First-principles data

## NbS₂ (niobium disulfide) (R3̄m, rhombohedral), +1.2% biaxial strain in the (0001) plane
r²SCAN+D3(BJ) results
mean density of states in a window of roughly ±0.2 eV centred on EF: 0.650 states/eV per atom
mean Fermi speed: 4.262 10⁵ m/s
strain-induced change in total energy: 3.464 meV atom⁻¹
half-trace of the in-plane stress tensor (compression negative): 2.227 GPa

## Zn₂HgS₂Te (I4̄m2, tetragonal)
PET-OMat-S (machine-learned potential) results
remark: without LO-TO splitting
highest optical phonon frequency at Γ: 269 1/cm

## KLiWO₄ (lithium potassium tungstate) (I4̄, tetragonal)
GW (G0W0 from HSE06) results
calculated band gap: 7.7 eV

## Hf3NbO8 (Cmmm), +3% uniaxial strain along [010]
r²SCAN results
first-shell Nb bond distance (max.): 2.188 Å
mean transverse strain ε_trans: -0.577 %

## Mn₂NiSn (P4/mmm, tetragonal)
HSE results
total magnetic moment per atom: 2.4 μB/atom
experiment: Mn2NiSn (alloy, Fm-3m): saturation moment per atom 0.7 μB (3 K, SQUID M(H) extrapolated from 7 T to zero field)

## CsNa₂PSe₄ (I4̄2m, tetragonal)
DD-PBE0 results
calculated band gap: 3.3 eV

## InAl₃BN₅ (R3m, rhombohedral)
HSE results
calculated smallest direct gap: 2.333 eV

## In₇Te (Fm3̄m, cubic), -1.6% uniaxial strain along [111]
r²SCAN results
remark: doubtful: the k-mesh, or the interpolation on it, may be too coarse
average volume per atom: 28 A^3/atom

## Li₂SnGeS₄ (Cm, monoclinic)
PET-OMat-S (machine-learned potential) results
lowest zone-center optical phonon frequency (negative if imaginary): 64.30 1/cm

## Co6Li2CdSi3 (Cmmm), on the lattice of Co6Zn2CdSi3
GGA-PBEsol results
highest spin moment of any atom: 0.150 μB

## Eu₂MgZnAl₆ (C222, orthorhombic)
optB86b-vdW+U results
mean density of states in a window of roughly ±0.2 eV centred on EF: 0.265 states/eV per atom
spin polarization near the Fermi level: -1.62 %
highest spin moment of any atom: 6.727 μB

## CdSnSeTe (Amm2, orthorhombic)
HISS results
calculated band gap: 0.0 eV

## Sr₂CdPBi (P4/mmm, tetragonal)
r²SCAN results
mass density: 5.248 g/cm^3
mean NN distance: 2.907 Å
a: 5.850 Å
lattice parameter c: 4.878 Å
avg. NN distance at the Cd site (2 neighbors): 2.439 Å

## In4Al3N4Sb3 (R3m)
GGA-PBEsol results
average volume per atom: 20 A^3/atom

## Au₂In₃Sb₂ (Fmm2, orthorhombic)
GGA-PBEsol results
average volume per atom: 23 A^3/atom

## BaGe₃O₄ (P6̄2c, hexagonal)
MACE-MPA-0 (machine-learned potential) results
heat of formation: -1.8 eV/atom